DFT (r2SCAN) gives GaScAl3N5 in P1 a volume of 11.3 Å³/atom.
GFN1-xTB (tight binding) predicts that Pb5SnTe6 (lead tin telluride) in C2/m (+0.75% biaxial strain in the (100) plane) has a volume of 29.3 Å³/atom.
DFT (PBEsol) gives infinite-layer CaCuO2 (+2% biaxial strain in the (100) plane) a volume of 11.9 Å³/atom.
hybrid DFT (HSE06) gives CrB-type ScSi a volume of 18.0 Å³/atom.
DFT (PBEsol) predicts that AgCuZnSnTe4 in I-4 has a volume of 29.5 Å³/atom.
DFT (PBEsol) predicts that CsRbAu2H6 in I-4m2 has a volume of 16.4 Å³/atom.
MACE-MPA-0 (machine-learned potential) gives IrPdCuAl intermetallic in F-43m a volume of 13.7 Å³/atom.
DFT (LDA) predicts that B2NP in Pmc21 has a volume of 8.4 Å³/atom.
DFT (LDA) predicts that Cu2MgSiSe2Te2 in C2 has a volume of 24.0 Å³/atom.
hybrid DFT (HSE06) gives HfTa3Pd2Sb6 (hafnium tantalum palladium antimonide) in Fmm2 a volume of 20.6 Å³/atom.
hybrid DFT (HSE06) gives Y2CoGe (yttrium cobalt germanide) in Amm2 a volume of 21.4 Å³/atom.
DFT (PBEsol) gives ordered Sn0.5Ge0.5O2 in I-4m2 (at 20 GPa) a volume of 11.0 Å³/atom.
DFT (r2SCAN) predicts that Cs2Rb2BeAsP in R3m (+0.75% biaxial strain in the (0001) plane) has a volume of 40.4 Å³/atom.
DFT (r2SCAN) gives AgLiCdO2 in P3m1 a volume of 13.1 Å³/atom.
DFT (r2SCAN) gives InSbO3 in R3m a volume of 15.8 Å³/atom.
rVV10 predicts that 1T-PdSe2 has a volume of 21.1 Å³/atom. Experiment gives PdSe2 (Pbca) a volume of 21.20 Å³/atom (diffraction).
DFT (LDA) gives HfPdNi2Ge2 (hafnium palladium nickel germanide) in P4mm (+2% biaxial strain in the (001) plane) a volume of 14.2 Å³/atom.
r2SCAN-L predicts that Pt3Cd in Cmmm has a volume of 16.5 Å³/atom.
hybrid DFT (HSE06) gives Pb3GeSSe3 in Cm a volume of 27.5 Å³/atom.
DFT (PBEsol) predicts that MoSi2-type Au2Al in I4/mmm (-1% biaxial strain in the (001) plane) has a volume of 16.0 Å³/atom.
PET-MAD-S 1.6 (machine-learned potential) predicts that Ba3MoO6 (barium molybdenum oxide) in C2/m has a volume of 16.9 Å³/atom.
PET-MAD-S 1.6+D3(BJ) (machine-learned potential) gives ordered Hg0.5Zn0.5Te in I-42d a volume of 31.1 Å³/atom.
r2SCAN+SOC predicts that Sr2CuS3 (strontium copper sulfide) in Immm has a volume of 23.6 Å³/atom.
hybrid DFT (HSE06) gives SnGe2 (tin germanide) in P-3m1 (+1% biaxial strain in the (0001) plane) a volume of 27.3 Å³/atom.
DFT (r2SCAN) gives BaCuBSe3 in C2/m (at 4 GPa) a volume of 22.4 Å³/atom.
PET-OMat-S (machine-learned potential) gives InBSb2 in P-4m2 a volume of 26.4 Å³/atom.
DFT (PBEsol) predicts that CsYSnCl6 (cesium yttrium tin chloride) in P312 (-0.75% biaxial strain in the (0001) plane) has a volume of 36.6 Å³/atom.
DFT (PBEsol) predicts that Bi2WO6 (bismuth tungsten oxide) in Aea2 has a volume of 13.8 Å³/atom. Experiment gives Bi2WO6 (Pca21) a volume of 13.53 Å³/atom (296 K, diffraction).
DFT (LDA) gives MgCd2Cl6 (magnesium cadmium chloride) in C2/m a volume of 22.6 Å³/atom.
hybrid DFT (HSE06) predicts that Zr2FeRh intermetallic in P4/mmm (remark: doubtful) has a volume of 17.5 Å³/atom.
HSE06+D3(BJ) gives C2F6S in P21/m (at 2 GPa) a volume of 12.4 Å³/atom.
DFT (r2SCAN) gives A15 Ta3Au in Pm-3n (+0.5% biaxial strain in the (001) plane) a volume of 17.8 Å³/atom. As measured, unstrained Ta3Au (Pm-3n) has a volume of 17.78 Å³/atom (diffraction).